Computed values

Calculations on HfNiCuIn (space group No. 216) ((001)-plane biaxial strain: -1%) with PET-OMat-S (machine-learned potential) yield a softest optical mode frequency at q = 0 (negative if unstable) of 126.7 cm-1.
With r2SCAN, we obtain for MgPd3Cu2 (space group No. 164) a softest optical mode frequency at q = 0 (negative if unstable) of 97.00 cm-1.
With r2SCAN, we obtain for CsRbAu2Te2Se4 (space group No. 5) (-0.5% strain applied along the [100] axis) (remark: without LO-TO splitting) a highest optical phonon frequency at Γ of 232 cm-1.
Calculations on Li5AgCu4 (space group No. 65) with MACE-MPA-0 (machine-learned potential) (remark: without LO-TO splitting) yield a highest optical phonon frequency at Γ of 406 cm-1.
With PBEsol, we obtain for Y2GaAlC (space group No. 123) (remark: without LO-TO splitting) a highest optical phonon frequency at Γ of 829 cm-1.
With SevenNet-0+D3(BJ) (machine-learned potential), we obtain for RbK4CuSb2 (space group No. 166) (remark: without LO-TO splitting) a highest optical phonon frequency at Γ of 244 cm-1.
With LDA, we obtain for TaW3Nb2 (space group No. 35) a volume of 16.2 Å³ per atom.
Calculations on monoclinic MgWO4 ((001)-plane biaxial strain: -2%) with PBEsol yield a volume of 10.7 Å³ per atom. As measured, unstrained MgWO4 (P2/c) has a volume of 10.98 Å³/atom (diffraction).